Crystal & Space group & Case & experimental value & Functional & Remark & Cell volume per atom [A^3/atom] \\
\hline
Mg2Zn3O5 & Cm & -0.5% biaxial strain in the (001) plane & - & r2SCAN & - & 12 \\
hcp Sc & - & - & volume 24.97 Å³/atom (diffraction) & PET-OMat-S (machine-learned potential) & - & 25 \\
Na2AlInSi4O12 & C2 & +1.2% biaxial strain in the (001) plane & - & PBE & - & 11 \\
KMgAs & P4/nmm & - & - & PBEsol & - & 26 \\
GePb4 & R-3m & - & - & MACE-MPA-0 (machine-learned potential) & - & 38 \\
Ge$_2$SiN$_4$ & P2$_1$/m & - & - & LDA & - & 11 \\
BaPbTi$_2$O$_6$ & P4/mmm & (110) biaxial strain, ε = +2% & - & MACE-MPA-0+D3(BJ) (machine-learned potential) & - & 13 \\
Ni & Fm-3m & - & volume 10.94 Å³/atom (293 K, diffraction) & PBE & - & 11 \\
MnFePtNi & Pmmm & (100) biaxial strain, ε = +2% & - & MACE-MPA-0 (machine-learned potential) & not the ground state & 13 \\
Ag$_3$Cu$_3$SnSb & Pmm2 & (001) biaxial strain, ε = +1% & - & PBEsol & - & 16 \\
AgCuSnBi & Pmm2 & - & - & PBE & - & 23 \\
Li2Mg2CO & R3m & at 1.5 GPa & - & MACE-MPA-0+D3(BJ) (machine-learned potential) & - & 11 \\